ZrGa2 (Cmmm): theory against experiment

### Volume
| source | value | notes |
|---|---|---|
| expt. | 17.69 Å³/atom | diffraction |
| PET-OMat-S (machine-learned potential) | 18.07 Å³/atom | calculated |
| r2SCAN+rVV10 | 17.52 Å³/atom | calculated |
| r2SCAN | 17.71 Å³/atom | calculated |
| MACE-MPA-0 (machine-learned potential) | 18.01 Å³/atom | calculated |
| PBEsol | 17.32 Å³/atom | calculated |
| PBE | 18.01 Å³/atom | calculated |